Computed values

At the HSE06@PBE level, the (100) surface of beta-AlGaO<sub>3</sub> (C2/m, no. 12) (11.8 Å film) shows a calculated lowest direct bandgap of 4.739 eV. Experimentally, AlGaO3 (alloy, R-3c) has a band gap of 6.45 eV (film, XPS energy-loss onset).
According to PET-OMAD-S (machine-learned potential), hexagonal Pd<sub>2</sub>Ge (P-62m, no. 189) has an enthalpy of formation of -0.59 eV per atom.
According to GGA-PBEsol, the (100) surface of SrCuNiAs2 (I-4m2) (4.1 Å film) has a work function of 3.68 eV.
At the GGA-PBE level, VNbO<sub>4</sub> (Imm2, no. 44) shows a length of lattice vector a of 4.001 Å, a unit cell dimension b of 6.212 Å, a lattice parameter c of 8.721 Å, a ρ of 3.184 g/cm³, an average nearest-neighbor distance of 1.877 Å and a minimum distance between any two atoms of 1.843 Å.
At the WC level, the Zn<sub>Fe</sub> defect in FeCo<sub>2</sub>Ni (P4/mmm, no. 123) (25% Zn) shows an electronic density of states near the Fermi level (within about 0.4 eV) of 1.103 states/eV per atom, a spin polarization near E<sub>F</sub> of -44.96 %, a net μ<sub>spin</sub> per cell of 21.86 μ_B and a largest on-site spin moment of 2.555 μ_B.
According to PET-OMat-S (machine-learned potential), the (100) surface of NiCu<sub>5</sub> (C2/m, no. 12) (11.4 Å film) has a surface energy σ of 1.76 J/m².
According to r²SCAN+rVV10, ZrTa<sub>2</sub>Si<sub>9</sub>C<sub>12</sub> (P31m, no. 157) has an electronic density of states near the Fermi level (within about 0.4 eV) of 0.205 states/eV per atom.
At the DFT-LDA level, the neutral V<sub>Mo</sub> defect (next to 3 S and 3 Te) in a sheet of Mo<sub>4</sub>SeS<sub>3</sub>Te<sub>4</sub> (36-atom cell) (remark: doubtful) shows a work function of 5.65 eV.
At the PW91 level, TiTaSi2 (Immm) (remark: doubtful: it includes the strain energy of another functional's geometry) shows an enthalpy of formation of -0.37 eV per atom.
At the GGA-PBEsol level, Ge substituting for Sn in AgCu2Sn (P-6m2) (1 in 8) shows an electronic density of states near the Fermi level (within about 0.4 eV) of 0.414 states/eV per atom.
According to PBE+D3(BJ), a sheet of SbVSe4 (P2/m) (1 layer) has a work function of 5.32 eV.
According to DFT-LDA, a (100) film of AlCu (about 11 Å thick, with Ti for the outermost Al) (remark: doubtful) has a work function of 4.24 eV.
At the r²SCAN+D3(BJ) level, a sheet of In<sub>4</sub>Se<sub>3</sub>S (Pm, no. 6) (2 layers) (remark: doubtful) shows an E<sub>vac</sub> − E<sub>VBM</sub> of 5.95 eV.
According to GGA-PBEsol, the (11-20) surface of Sc2GaAlN4 (P3m1) (8.3 Å film) has a surface energy σ of 1.54 J/m².
At the GGA-PBE level, Heusler Ni2MnSn (Fm-3m) shows a length of lattice vector a of 6.050 Å, a ρ of 8.727 g/cm³, an average nearest-neighbor distance of 2.620 Å and a minimum distance between any two atoms of 2.620 Å. Measurements on it find a = 6.046 Å (L2_1 Heusler austenite).
According to r²SCAN, a sheet of VSnSe<sub>4</sub> (P2/m, no. 10) (2 layers) has a work function of 5.79 eV.
At the DFT-LDA level, the (11-20) surface of Al<sub>5</sub>P<sub>3</sub>As<sub>2</sub> (R3m, no. 160) (7.9 Å film) shows a CBM depth below vacuum of 4.40 eV.
At the GGA-PBEsol level, the (10-10) surface of TaNbC<sub>2</sub> (P-3m1, no. 164) (13.5 Å film) shows a work function of 4.66 eV.
According to GGA-PBE, the Se<sub>As</sub> defect (site 6 of 7) in In<sub>4</sub>Al<sub>4</sub>As<sub>7</sub>Sb (Pm, no. 6) (1 in 14) (remark: doubtful) has a ΔE<sub>sub</sub> of 0.06 eV.
According to GGA-PBEsol, the (110) surface of TiMoN (Imma, no. 74) (5.9 Å film) has a surface energy σ of 2.87 J/m².
According to GGA-PBE, the (010) surface of Ta<sub>2</sub>TiC<sub>3</sub> (Immm, no. 71) (8.9 Å film) has a work function of 3.62 eV.
According to HSE06@PBE, a sheet of HfSnSe4 (C2/m) (2 layers) has an E<sub>vac</sub> − E<sub>VBM</sub> of 6.19 eV.
According to GGA-PBEsol, a sheet of BiSbSeTe<sub>2</sub> (remark: doubtful) has a CBM depth below vacuum of 4.47 eV.
According to optB88-vdW, the In<sub>Si</sub> defect in CoNiSi<sub>4</sub> (P4/mmm, no. 123) (under -1% of biaxial strain in the (001) plane, 1 in 16) (remark: doubtful: it includes the strain energy of another functional's geometry) has a ΔE<sub>sub</sub> of 1.86 eV.
According to GGA-PBEsol, GaAlSe3 (Cc) has a volume of 24.4 A^3/atom.
According to PBE+D3(BJ), GaS (R3m, no. 160) has a volume of 21.4 A^3/atom. In the lab, GaS (P63/mmc) shows a volume of 21.57 Å³/atom (diffraction).
At the DFT-LDA level, rock-salt HfC shows a K<sub>0</sub> of 268 GPa. In the lab, it shows a bulk modulus of 241 GPa (298 K).
At the GGA-PBE level, the (100) surface of WGeSi (P4/nmm) (11.4 Å film) (remark: doubtful: it includes the strain energy of another functional's geometry) shows a surface energy σ of 2.20 J/m².
According to GGA-PBE, the (100) surface of NbSiAs (P4/nmm, no. 129) (7.0 Å film) has a work function of 4.44 eV.
At the GGA-PBE level, the (001) surface of LaMnSi<sub>2</sub> (Cmcm, no. 63) (6.0 Å film) shows a calculated band-gap energy of 0.00 eV.
According to GGA-PBE, rock-salt ZnO (Fm-3m) has a calculated band-gap energy of 0.70 eV. As measured, ZnO (P63mc) has a band gap of 3.2 eV (bulk).
According to GGA-PBEsol, the (100) surface of RuP (Pnma) (11.0 Å film) has an average nearest-neighbor distance of 2.321 Å, a distance between the top and bottom atomic planes of the slab of 10.08 Å and a minimum distance between any two atoms of 2.274 Å.